Calculations on polar orthorhombic ZrO2 doped with 6.25% Y (cation-site basis) with both compensating (1.56%) and uncompensated (3.12%) vacancies on the O sites (stress-free, one quasi-random Zr30Y2O61 cell, single domain, axis 1 the long one and 3 along the polarization as counted from fluorite) with LDA (remark: not checked against measurements) yield an elastic constant C44 of 79 GPa, an elastic constant C55 of 82 GPa and an elastic constant C66 of 111 GPa.
Calculations on CoCl2/SiH2I2 thermal ALD of CoSi2 (CoCl2 dosed first) on Si-terminated CoSi2(111) (doses: 10 Pa for 2 s then 100 Pa for 10 s, with 5 s purges) with a mean-field microkinetic model on r2SCAN+rVV10//rev-vdW-DF2 (worse than guessing on published processes) (remark: this model missed its lab check; growth from the precursor alone may be false; some by-products' volatility is assumed; saturation is unsure, as dense layers rebuild the surface; no growth of CoSi2; that may be false, as this functional puts deposition too far uphill) yield a net Co growth per cycle (300 °C) of 0.043 atoms/nm² and a net Si growth per cycle (300 °C) of 0.00 atoms/nm².
With harmonic transition-state theory on r2SCAN+rVV10//rev-vdW-DF2, we obtain for *Si3H8 → *SiH3SiH2SiH2 + *H on t-WSi2(112) (tetragonal phase, Si-terminated) (remark: the same calculation in rev-vdW-DF2 missed its lab check on barriers) a log10 of the forward rate constant in s⁻¹ (200 °C) of 9.5, a log10 of the forward rate constant in s⁻¹ (300 °C) of 9.8, a log10 of the forward rate constant in s⁻¹ (400 °C) of 10.1, a log10 of the backward rate constant in s⁻¹ (300 °C, per site at unit coverages) of -1.9 and a log10 of the reaction probability per collision from the gas (300 °C) of -2.3.
With HSE06, we obtain for vanadium at the Si position in α-quartz silicon dioxide (charge -1, spin 1, about C2 symmetry, nucleus: O with 2 Si at 1.60 to 1.63 Å, 3.56 Å from the atom with the most spin, mean of 4 alike) an isotropic ¹⁷O hyperfine coupling a of -0.34 MHz, an axial ¹⁷O hyperfine coupling b (A∥ = a + 2b) of -0.23 MHz, a quadrupole coupling eQVzz/h of ¹⁷O of -5.42 MHz, a field-gradient asymmetry η of 0.21 and a net spin on the atom (in its Voronoi cell) of 0.000 electrons.
Calculations on the gas-phase dissociation Nb(NtBu)H2⁻ → Nb(NtBu)H + H⁻ with ωB97M-V//ωB97X-D3(BJ) (remark: not checked against measurements) yield a dissociation energy at 0 K of 3.38 eV.
With HISS, we obtain for substitutional N at the O site in amorphous InGaZnO4 quenched at 3 K/ps (at an O site originally bonded to Ga at 1.84 Å, In at 2.06 Å, In at 2.12 Å) (remark: a learned potential made the glass; not checked against measurements, and a related check on crystals missed; a single hole may be bound too weakly; one site in one model) a transition level below conduction band (+1/0) of 1.88 eV, a transition level below conduction band (0/-1) of 1.23 eV, a transition level above valence band (+1/0) of 1.71 eV and a transition level above valence band (0/-1) of 2.36 eV.
Calculations on e + Ni(CO)3(pyridine) → Ni(CO)3⁻ + pyridine (dissociative attachment, gas phase) (py: pyridine) with PBE0-D3(BJ)//ωB97X-D3(BJ) (remark: not checked against measurements; the double hybrid and the other functionals disagree) yield a thermochemical threshold energy at 0 K of -0.48 eV.
Calculations on the reaction C2H6* → 2 CH3* on Si-terminated C49-TiSi2(021) (axes a < c < b) with r2SCAN+rVV10//rev-vdW-DF2 (remark: the same calculation in rev-vdW-DF2 missed its lab check) yield an activation barrier from the adsorbed reactant of 2.14 eV and an energy of the transition state relative to the gas-phase reactant of 1.93 eV.
With r2SCAN+rVV10, we obtain for the reaction N-Hf(NH2)2(NEtMe)* + NH3 → N-Hf(NH2)3* + HNEtMe (co-reactant's ligand exchange; following N-H* + Hf(NEtMe)4 → N-Hf(NEtMe)3* + HNEtMe and then N-Hf(NEtMe)3* + NH3 → N-Hf(NH2)(NEtMe)2* + HNEtMe and then N-Hf(NH2)(NEtMe)2* + NH3 → N-Hf(NH2)2(NEtMe)* + HNEtMe; the grafted Hf is bonded to one NH and one NH2 of the surface) on β-Si3N4(0001) bearing 6.0 NH2 groups and 6.0 NH groups per nm² (1.50 nm² cell) a length of the new Hf-N bond in the product of 2.03 Å.
Calculations on an In atom (bonded to 5 O at 2.10 to 2.29 Å) in amorphous 2:2:1 indium-gallium-zinc oxide (defect-free, quenched sample 8) with r2SCAN (remark: such values missed their lab check, which had only other elements; a learned potential made the glass) yield a quadrupole coupling C_Q of ¹¹⁵In of -201 MHz and a field-gradient asymmetry η of 0.82.
With harmonic transition-state theory on r2SCAN+rVV10//rev-vdW-DF2, we obtain for TaNI* dissociation into TaI* and N* on the N-terminated ε-TaN(10-11) surface (remark: the same calculation in rev-vdW-DF2 missed its lab check on barriers; the saddle has no imaginary mode on a rigid slab) a log10 of the forward rate constant in s⁻¹ (200 °C) of -3.3, a log10 of the forward rate constant in s⁻¹ (300 °C) of -0.5, a log10 of the forward rate constant in s⁻¹ (400 °C) of 1.5 and a log10 of the backward rate constant in s⁻¹ (300 °C, per site at unit coverages) of 8.2.
With rev-vdW-DF2//r2SCAN+rVV10, we obtain for MoO2Cl2 adsorbed on a full inhibitor layer of isopropanol (bound by iPrOH → C3H7O* + ½ H2; 3.9 per nm²) on bare (110) face of molybdenum (1.54 nm² cell) (remark: not checked against measurements) a molecular adsorption energy (negative if bound) of -0.83 eV.
With r2SCAN, we obtain for Hf diffusing interstitially in Ge (germanium) (path: the lowest for long-range travel, charge +2) (remark: this method missed its lab check) a migration barrier at a hydrostatic volume change of -1.5% of 1.596 eV, a migration barrier at a hydrostatic volume change of +1.5% of 1.425 eV, a migration barrier at -2% biaxial strain in the (001) plane in the most favourable orientation of 1.608 eV, a migration barrier at +2% biaxial strain in the (001) plane in the most favourable orientation of 1.347 eV, a migration barrier at -1% strain under uniaxial stress along [110] in the most favourable orientation of 1.547 eV and a migration barrier at +1% strain under uniaxial stress along [110] in the most favourable orientation of 1.480 eV.
Calculations on rock-salt HgTe (space group Fm-3m) with r2SCAN (remark: without dispersion, so weakly bound layers or chains may lie too far apart; the lattice has imaginary phonons at 295 K in one or more functionals) yield a lattice constant a of 6.092 Å.
Calculations on an O atom (neighbours Ga at 1.85 Å (which has 4 O), Zn at 1.89 Å (3 O), Zn at 1.99 Å (4 O); 3.27 Å from the defect) at an O vacancy (charge +1; the missing O was bonded to 4 Zn; nearest metals Zn at 1.9 Å, Zn at 2.0 Å, Zn at 2.8 Å, Zn at 2.9 Å and Zn at 3.2 Å) in amorphous 1:3:6 indium-gallium-zinc oxide with r2SCAN (remark: a learned potential made the glass; this form is never the stable one in HSE06) yield a net s spin on the atom (in its PAW sphere) of 0.004 electrons and a net p spin on the atom (in its PAW sphere) of 0.029 electrons.
Calculations on an oxygen divacancy (V_{O}–V_{O}) in hexagonal lanthana (space group P-3m1) (charge +1, spin 1/2, on the O site with 6 La at a mean 2.73 Å and the O site with 4 La at a mean 2.39 Å, about Cs symmetry, nucleus: La with 6 O at 2.33 to 2.76 Å, 3.75 Å from the atom with the most spin) with r2SCAN on HSE06 geometries yield a net spin on the atom (in its Voronoi cell) of -0.058 electrons.
Calculations on a Si vacancy close to the Si(001)/SiO2 interface in model no. 3 (0.6 Å into the Si from interface 2, at a site bonded to 2 O + 2 Si) with r2SCAN (remark: one site in one model; one charge is only metastable; includes a wider rearrangement of the stack; not converged with the cell's size; the same calculation in HSE06 missed its lab check) yield a transition level above valence band of Si (+2/+1) of -1.44 eV, a transition level above valence band of Si (+1/0) of -0.06 eV, a transition level above valence band of Si (0/-1) of 1.50 eV and a transition level above valence band of Si (0/-2) of 1.13 eV.
Calculations on the Cl + Hf system (two neutral atoms in free space) (lowest electronic state found, spin-unrestricted) with scalar-relativistic LDA (remark: unlike r2SCAN's) yield a net number of unpaired spins (1.2 Å apart) of 1.
With transition-state theory on r2SCAN+rVV10, we obtain for the reaction Sb(CH3)3(g) → Sb(CH3)2* + CH3* (dissociative adsorption) at two neighbouring rebonded atoms at a step's foot (bare Si and bare Si) on otherwise H-covered Si(001)-(2×1) with SB steps (rebonded) (4.73 nm² cell) (remark: this method missed its lab check on barriers) a log10 of the rate of crossing the barrier in s⁻¹ (from the gas at 1 Torr, per free site, 400 °C) of 1.4, a log10 of the rate of crossing the barrier in s⁻¹ (from the gas at 1 Torr, per free site, 600 °C) of 1.3, a log10 of the rate of crossing the barrier in s⁻¹ (from the gas at 1 Torr, per free site, 800 °C) of 1.3, a log10 of the rate of crossing the barrier in s⁻¹ (from the gas at 1 Torr, per free site, 1000 °C) of 1.3, a log10 of the rate constant of crossing the barrier in s⁻¹ (from the adsorbed state, 400 °C) of 2.9 and a log10 of the rate constant of crossing the barrier in s⁻¹ (from the adsorbed state, 600 °C) of 5.1.
With HSE06-D3(BJ)//r2SCAN+rVV10 with a CCSD(T) cluster correction, we obtain for the etch step (*C)3SiH + HF(g) → (*C)3SiF + H2(g) (HF replacing H) on 4H-SiC(0001) surface with each topmost Si atom terminated by one H atom (0.98 nm² cell) (remark: r2SCAN+rVV10 missed its lab check on barriers; on the hexagonally stacked one of this polytype's two terraces) an activation barrier (from the adsorbed state) of 1.76 eV, a transition-state energy (relative to the separated reactants) of 1.69 eV and a reverse barrier (from the adsorbed products) of 3.00 eV.
With r2SCAN, we obtain for a Ga atom (bonded to 4 O at 1.81 to 1.91 Å) (the lower in coupling of 2 such) in amorphous Ga-Zn-O with Ga:Zn = 2:1 (defect-free, quenched sample 2) (remark: such values missed their lab check; a learned potential made the glass) a quadrupole coupling C_Q of ⁷¹Ga of -18.4 MHz and a field-gradient asymmetry η of 0.66.
Calculations on polar Pca2₁ HfO2 with cation-site fractions of 6.25% Lu and 6.25% Nb (stress-free, one quasi-random Hf28Lu2Nb2O64 cell, single domain, axis 1 the long one and 3 along the polarization as counted from fluorite) with LDA (remark: not checked against measurements) yield a piezoelectric constant e33 of -1.46 C/m², a piezoelectric constant e31 of -1.34 C/m², a piezoelectric constant e32 of -1.38 C/m², a piezoelectric constant e15 of -0.17 C/m² and a piezoelectric constant e24 of 0.74 C/m².
With r2SCAN, we obtain for Sb on P's site at the antiphase boundary on (110) in InP (space group F-43m) (after sliding sideways from the ideal structure, charge 0) (remark: not checked against measurements; the reference site may not be converged) a segregation energy (on the site nearest the fault plane, negative if bound) of -0.186 eV.
Calculations on the reaction Ti(N(CH3)2)N* → TiN* + N(CH3)2* on N/Ti-terminated TiN(100) with optB88-vdW//rev-vdW-DF2 (remark: the same calculation in rev-vdW-DF2 missed its lab check) yield an activation barrier from the adsorbed reactant of 1.84 eV.
With r2SCAN, we obtain for a •Si≡C_3 centre near the polar-face 4H-SiC/SiO2 interface (0.8 Å into the 4H-SiC from interface 1, the Si face, (0001), of 4H-SiC against SiO2, total charge -1, reaction: Si-H + H in a bond of the channel → bare Si + H2) (remark: one path at one site in one model; the bonds that change differ from those named; an end point may not be fully relaxed; more than one step, with one saddle converged; the same calculation in HSE06 missed its lab check) an energy of the transition state relative to the neutral dangling bond alone, H2 in the gas and an electron at the conduction edge of 4H-SiC of 1.08 eV.
Calculations on the aqueous cleavage of the Si-C bond of Si(OH)3-CH2SiH3 (a cluster model of SiC or SiCO) by two HF (3 further explicit waters, etchant at 1 mol/L, its parts already together, associative path) with PBE0-D3(BJ)/SMD//B3LYP-D4 (remark: this method missed its lab check) yield a Gibbs energy barrier at 25 °C (largest rise from the reactants or any minimum reached first) of 162.8 kJ/mol and a log10 of the Eyring rate per bond in s⁻¹ (25 °C, 1 mol/L of preassociated etchant) of -15.7.
With r2SCAN+rVV10, we obtain for near-interface V_S, amorphous HfO2 on 1L WS2 (1.5 Å into the monolayer WS2 from interface 1, at a site bonded to 3 W) (remark: one site in one model; the same calculation in HSE06 missed its lab check) an effective correlation energy U (charge -1) of 0.58 eV and an effective correlation energy U (charge -2) of 0.55 eV.
Calculations on F2 on clean Si0.5Ge0.5(100)-p(2×2) with buckled dimers (coverage 0.82 per nm², reacted: split into 2 × F (on Si), 1 F-F bond opened) with HSE06-D3//r2SCAN+rVV10 (remark: the same calculation in r2SCAN+rVV10 missed its lab check; one random arrangement of the alloy) yield a reactive adsorption energy from the gas (negative if exothermic) of -8.99 eV.
Calculations on solid Zn(C11H22N2PS2)2 (C11H22N2PS2 has SMILES CC(C)P([S-])(=NC(=S)N1CCCC1)C(C)C) (molecular crystal, space group P21/c, 4 formula units per primitive cell, an ordered model of a disordered crystal) with rev-vdW-DF2 (remark: this method missed its lab check on differences between like compounds; this functional's sublimation energies depend on the pseudopotentials) yield a static sublimation energy (no vibrations) of 211.1 kJ/mol, a sublimation enthalpy at 298 K (estimated as the static energy minus 2RT) of 206.1 kJ/mol, an energy to separate the crystal into unrelaxed molecules of 231.2 kJ/mol and an energy change of a free molecule on relaxing from its shape in the crystal of -20.1 kJ/mol.
Calculations on tetragonal LaCu4P3 (space group P4/nmm) with r2SCAN yield a lattice constant a of 5.799 Å and a lattice constant c of 7.305 Å. Measurements on it find a = 5.788, c = 7.353 Å (90 K, diffraction).
With rev-vdW-DF2, we obtain for W in place of one Si atom 3.3 Å below the Ni/Si-terminated NiSi(010) surface (axes b < a < c) a height of W above the clean surface's top atoms of -2.96 Å, a displacement of W from the lattice site of 0.64 Å, a distance from W to the nearest Ni of 2.46 Å, a distance from W to the nearest Si of 2.49 Å, a Bader charge of W of 0.51 e and a largest displacement of a host atom of 1.00 Å.
With harmonic transition-state theory on rev-vdW-DF2, we obtain for the reaction Rh(Cp)* → Rh* + (Cp)* on Al/Rh-terminated RhAl(110) (remark: this method missed its lab check on barriers; a much lower path may exist; DFT didn't follow the whole path) a log10 of the forward rate constant in s⁻¹ (200 °C) of -6.7, a log10 of the forward rate constant in s⁻¹ (300 °C) of -3.3, a log10 of the forward rate constant in s⁻¹ (400 °C) of -0.9 and a log10 of the backward rate constant in s⁻¹ (300 °C, per site at unit coverages) of 4.2.